Calculated properties

When tetragonal BaPtSnGe2 (I4mm, #107) is calculated with r²SCAN+SOC, the volume per atom is 23 Å³/atom.
We ran rSCAN on Ni2AuPb (P4/mmm) and found that its volume per atom is 15 Å³/atom.
We ran r²SCAN+D3(BJ) on orthorhombic Sr2PdO4 (Cmmm, #65) and found that its lowest zone-center optical phonon frequency (negative if imaginary) is 95.14 cm-1.
We ran LDA on 2H-GaS (-2.25% strain applied along the [0001] axis) and found that its volume per atom is 20 Å³/atom. In the lab, unstrained GaS (P63/mmc) shows a volume of 21.57 Å³/atom (diffraction).
When rhombohedral InGaZnO4 (R3m, #160) is calculated with RS-DDH, the calculated bandgap energy is 3.4 eV. As measured, InGaZnO4 (R-3m) has a band gap of 3.5 eV (single crystal).
When Ta5Pt (P2/m) is calculated with r2SCAN, the volume per atom is 17 Å³/atom.
When tetragonal In2SnS (I-42d, #122) ((001)-plane biaxial strain: -1.5%) is calculated with LDA, the volume per atom is 29 Å³/atom.
When triclinic LuMoO4Cl (P-1, #2) ((001)-plane biaxial strain: +2%, cell clamped out of plane) is calculated with r²SCAN+SOC, the calculated lowest direct bandgap is 3.339 eV.